Crystal & Space group & Case & Method & Result & expt. \\
\hline
monoclinic MgZnPbSnS4 & P2/m & +2.4% strain applied along the [010] axis & BEEF-vdW & strain energy 1.846 meV/atom; σ (uniaxial, tension positive) 1.137 GPa & - \\
tetragonal GeTe3 & P4/mmm & - & PBEsol & bulk modulus B0 57 GPa & - \\
orthorhombic ordered Cd0.25Zn0.75O & Amm2 & - & GW (G0W0 from r2SCAN) & theoretical band gap Eg 1.66 eV & Cd0.25Zn0.75O (alloy, P63mc): band gap = 2.46 eV (film, near-band-edge luminescence) \\
BeHgCdTe3 & Imm2 & - & MACE-MPA-0 (machine-learned potential) & mean atomic volume 31.6 Å^3/atom & - \\
rhombohedral K4CdP2 & R-3m & - & PBEsol & bulk modulus B0 18 GPa & - \\
orthorhombic Co2TaAl3 & Cmmm & - & PBEsol & formation energy from the elements -0.27 eV/atom & - \\
orthorhombic ordered Hf0.5Zr0.5TaSi & Fmm2 & - & r2SCAN & density of states within about 0.2 eV of the Fermi energy 0.515 states/eV per atom; orientationally averaged unscreened plasma frequency 4.048 eV; ρ0λ averaged over transport directions 14.58 10⁻¹⁶ Ω m² & - \\
tetragonal ordered Si0.5Sn0.5 & P-4m2 & - & optPBE-vdW & mean atomic volume 28.0 Å^3/atom & - \\